HSE06+D3 predicts that LiCuMgSnS4 (I-4, no. 82) has a net magnetic moment of 0.0 μB/atom. r2SCAN gives Nb4CoGa (P4/nbm, no. 125) (remark: the magnetic order is undecided) a largest atomic moment of 1.09 μB, a magnetisation of 0.12 T, a size of the spin polarisation at Fermi level of 4 % and a lead of parallel spins over the best other order of 4 meV per magnetic atom. HSE06 predicts that CaAg3F6 (Cmmm, no. 65) has a calculated band gap of 1.5 eV. r2SCAN predicts that PaV2Ge2C (P4/mmm, no. 123) (remark: the magnetic order is undecided) has a net magnetic moment of 0.0 μB/atom. r2SCAN+rVV10 predicts that a (001)-oriented surface of LuYS3 (Pnma, no. 62) has a surface energy of 1.0 J/m2. r2SCAN+rVV10 predicts that a (301)-oriented surface of Ba12Ga3O4 (Im-3, no. 204) has a surface energy of 0.6 J/m2. r2SCAN predicts that NaAg3O4 (P21/c, no. 14) has a net magnetic moment of 0.0 μB/atom. r2SCAN predicts that HfNi3 (I4/mmm, no. 139) has a formation energy of -0.5 eV/atom. In experiments on HfNi3 (P63/mmc), the formation enthalpy is -200 kJ/mol. r2SCAN gives AgHf3Ti6S18 (P-3m1, no. 164) a net magnetic moment of 0.0 μB/atom. r2SCAN gives AgTiTe2 (P-3m1) a formation energy of -0.5 eV/atom. r2SCAN gives Pb3HgRu4O14 (R-3m, no. 166) a shear modulus of 86 GPa and a Young's modulus of 218 GPa. r2SCAN+rVV10 gives RaCd2As2 (Pnma, no. 62) a net magnetic moment of 0.0 μB/atom. r2SCAN gives Y5Ru3 (P63/mcm, no. 193) a calculated band gap of 0.0 eV. DD-r2SCANH with spin-orbit coupling gives CuGa3P2S2 (P-4m2, no. 115) a calculated band gap of 1.9 eV. r2SCAN predicts that Li47TcO23N (Pm, no. 6) has a largest atomic moment of 2.39 μB, a magnetisation of 0.00 T and a lead of parallel spins over the best other order of -1 meV per magnetic atom. r2SCAN+rVV10 predicts that Zr3Be4Bi2 (P-3m1, no. 164) has a shear modulus of 40 GPa and a Young's modulus of 103 GPa. HSE06 gives Cs5SbTe4O4F26 (P1, no. 1) a calculated band gap of 5.1 eV. r2SCAN gives a (211)-oriented surface of Tm4Rh7Ge6 (Im-3m, no. 229) a work function of 4.0 eV. r2SCAN predicts that a (001)-oriented surface of Ti2V3CrB2C4 (Amm2, no. 38) has an adsorption energy of F by r2SCAN of -0.70 eV. r2SCAN predicts that Zr3WRe5 (R-3m, no. 166) has a density of 14.58 g/cm³, an energy above competing phases of 12 meV/atom, a cohesive energy of 7.33 eV/atom and a states at Fermi level of 0.98 per eV per atom. the study of adsorption in HSE06+D4 (starting from r2SCAN+rVV10's structures) predicts that a (110)-oriented surface of KLaCu2Sb2S6 (Pmn21, no. 31) (slab: large) has an adsorption energy of CO by HSE06+D4 of -0.86 eV. r2SCAN predicts that Bi11MnO11(SO3)6F (P1, no. 1) has a bulk modulus of 60 GPa. r2SCAN gives VFePt2 (P4/mmm, no. 123) a shear modulus of 120 GPa and a Young's modulus of 304 GPa. r2SCAN+rVV10 gives NiNbF8 (P-1, no. 2) (remark: the magnetic order is undecided) a net magnetic moment of 0.1 μB/atom.